Within rVV10, C14H4S12 (P-1) (+2.4% biaxial strain in the (010) plane) (remark: doubtful) is found to have a hole effective mass m_h* harmonically averaged over directions of 1.750 m_e. Within SevenNet-0 (machine-learned potential), Sn2Zr2O (P4/mmm) (remark: without LO-TO splitting) is found to have a highest Γ-point phonon frequency of 368 cm-1. Sc2CrNi9 (P4/mmm) (+1.5% uniaxial strain along [001], other dimensions held) was studied in r2SCAN, where its DOS within ~0.4 eV of E_F equals 0.830 states/eV per atom, its electron spin polarization in an energy window around E_F equals 50.73 % and its highest spin magnetic moment among all atomic sites equals 2.233 μB. ZnHg2MgTe4 (P-4m2, #115) was studied in DD-RSH-CAM, where its calculated VBM–CBM gap equals 1.31 eV. Fe7Pt3PdNi3 (P4mm) was studied in PBEsol, where its DOS within ~0.4 eV of E_F equals 0.826 states/eV per atom, its electron spin polarization in an energy window around E_F equals -44.79 %, its modulus of rigidity (Hill average) equals 104.8 GPa, its polycrystalline Young's modulus (Hill) equals 270.9 GPa, its single-crystal elastic constant C11 equals 416.2 GPa and its single-crystal elastic constant C12 equals 78.02 GPa. Within MACE-MPA-0 (machine-learned potential), Fe2AsCl (R3m, #160) is found to have a lowest optical phonon frequency at Γ (imaginary shown as negative) of 68.62 cm-1. PbV6Ta4Si (P-3m1, #164) was studied in PET-OMat-S (machine-learned potential), where its single-crystal elastic constant C44 equals 71.28 GPa, its Poisson's ratio (Voigt–Reuss–Hill average) equals 0.330, its v_L (polycrystal) equals 4.913 km s⁻¹, its transverse wave speed c_T in a polycrystalline solid equals 2.472 km s⁻¹ and its θ_D from elastic constants equals 329.8 K. vanadium dioxide(R) (all spins aligned parallel) was studied in r2SCAN, where its atomic volume equals 9.8 A^3/atom. In the lab, VO2 (P42/mnm) shows a volume of 9.77 Å³/atom (diffraction).